Formula; Symmetry; System; Method; Remark; Result; experiment
gamma-gallium monoselenide; -; biaxial ε∥ = -1%, (0001) plane; r2SCAN+D4; -; computed bandgap 1.39 eV; unstrained GaSe (R3m): band gap 2.1 eV (Photoluminescence)
Al2BN4Sc; P3m1; in the GaAl2BN4 lattice; LDA; -; computed bandgap 0.00 eV; -
intermetallic MnPtNi2; R-3m; -; r²SCAN; "not the ground state; doubtful: it includes the strain energy of another functional's geometry"; ΔEf -0.08 eV/atom; -
HfS2Se2Ti; -; two-dimensional structure, isotropic in-plane strain of -0.8%; HSE03; -; ionisation energy 5.94 eV; -
lead hafnium tin oxide (Pb2HfSnO6); Fm-3m; -; MACE-MPA-0 (machine-learned potential); -; average volume per atom 14.2 A^3/atom; -
intermetallic Fe3Ag; Pm-3m; -; EAM (force field); -; average volume per atom 13.8 A^3/atom; -
LuMnIn2Ga2; Cmcm; -; PBE; -; net magnetic moment μ 0.52 μB/atom; -
hafnium niobium titanium silicide (HfNbTi2Si4); Pmmm; -; TPSS; -; density of electronic states g(E) within roughly 0.2 eV on either side of the Fermi level 0.563 states/eV per atom; -
AlB2InN4; R3m; -; PBEsol; -; "volumetric mass density 4.931 g/cm³; average nearest-neighbor distance 1.682 Å; cell parameter a 2.946 Å; unit-cell edge length c 29.49 Å; mean distance between the indium site and the 4 closest atoms 2.050 Å"; -
TiPtS2Se2; P3m1; -; PBE+D3(BJ); -; ΔEf -0.80 eV/atom; -
AgAs3Cu4S4; Pm; -; PBE+D3(BJ); -; density of electronic states g(E) within roughly 0.4 eV on either side of the Fermi level 0.325 states/eV per atom; -
O3PdPt3Te; Pm; -; PBEsol; -; average volume per atom 15.5 A^3/atom; -